DFT results

CoSn₂ (I4/mcm, No. 140)
functional: DFT-PBEsol
remark: doubtful
intraband plasma frequency ωp (E ∥ ab): 4.887 eV

CdI2-type palladium ditelluride
functional: DFT-PBEsol
remark: doubtful
intraband plasma frequency ωp (E ∥ ab): 5.863 eV
measured: plasma energy = 4.5 eV (roughly, in the basal plane, at a low temperature, from the optical conductivity's spectral weight, on a single crystal)

CuNiCo (I4mm, No. 107)
functional: DFT-PBEsol
intraband plasma frequency ωp (E ∥ ab): 6.239 eV
free-carrier plasma energy in the c direction: 5.842 eV
orientationally averaged ρλ figure of merit: 6.768 10⁻¹⁶ Ω m²
(ρλ)_ab: 6.260 10⁻¹⁶ Ω m²
ρ0λ along c: 8.077 10⁻¹⁶ Ω m²
ν_VRH: 0.303

CoCu (P-6m2)
functional: DFT-PBE
intraband plasma frequency ωp (E ∥ ab): 6.748 eV
free-carrier plasma energy in the c direction: 5.568 eV
orientationally averaged ρλ figure of merit: 6.627 10⁻¹⁶ Ω m²
(ρλ)_ab: 5.747 10⁻¹⁶ Ω m²
ρ0λ along c: 9.551 10⁻¹⁶ Ω m²
ν_VRH: 0.329

HfTe2 (P-3m1)
functional: PBE+D3(BJ)
remark: doubtful
intraband plasma frequency ωp (E ∥ ab): 3.277 eV